PET-OMat-S (machine-learned potential) gives AsGaIn4Sb4 (R3m) (at 1.5 GPa) an atomic volume of 32.7 A^3/atom. BEEF-vdW gives K2TeI4 (I4/mmm) an atomic volume of 47.6 A^3/atom. Experiment gives AgInSe2 (I-42d) a volume of 27.27 Å³/atom (diffraction). DFT-r2SCAN predicts that chalcopyrite AgInSe2 (I-42d) has an atomic volume of 28.1 A^3/atom. PET-OMat-S+D3(BJ) (machine-learned potential) gives BaMg2N2 (P-3m1) (at 3 GPa) an atomic volume of 15.2 A^3/atom.